Benchmark for BaIrP (P213)

### Lattice constant a
| source | value | notes |
|---|---|---|
| r2SCAN | 6.501 Å | calculated |
| lab | 6.531 Å | - |